Calculated properties

Crystal & Symmetry & Case & Theory & Atomic volume [Å^3/atom] & lab value \\
\hline
Ca$_{3}$AsSb & Pm$\bar{3}$m & +2.4% uniaxial deformation along [110] & vdW-DF-C09 & 32 & - \\
HfTaMo2 & P4/mmm & - & PBEsol & 17 & - \\
B2 RuTi & Pm-3m & - & RPBE & 15 & volume = 14.47 Å³/atom (diffraction) \\
Li2AgSb & F-43m & - & r2SCAN+D4 & 18 & volume = 17.83 Å³/atom (diffraction) \\
SnNiCuAg & F$\bar{4}$3m & (001) in-plane biaxial strain of +1.5% & PET-MAD-S 1.6 (machine-learned potential) & 15 & - \\
MgInLi$_{2}$ & Fm$\bar{3}$m & at 2 gigapascals & PBEsol & 17 & - \\
Cd2MgSeTe2 & P3m1 & -1% biaxial strain in the (0001) plane & SevenNet-l3i5+D3(BJ) (machine-learned potential) & 32 & - \\
ordered Sn$_{0.25}$Ge$_{0.75}$ & R3m & -1% uniaxial deformation along [11$\bar{2}$0] & LDA & 24 & - \\
InCa$_{2}$ & Pnma & (001) in-plane biaxial strain of -1% & PET-OMAD-S (machine-learned potential) & 30 & unstrained InCa2 (Pnma): volume = 32.53 Å³/atom (diffraction) \\
MoN (molybdenum mononitride) & P6$_{3}$/mmc & - & LDA & 10 & MoN (P63mc): volume = 10.01 Å³/atom (diffraction) \\
2H-GaAgO2 & P63/mmc & - & r²SCAN & 12 & GaAgO2 (Pna21): volume = 13.59 Å³/atom (293 K, diffraction) \\
CdHg4Te5 & I-4m2 & - & PET-OMat-S (machine-learned potential) & 37 & - \\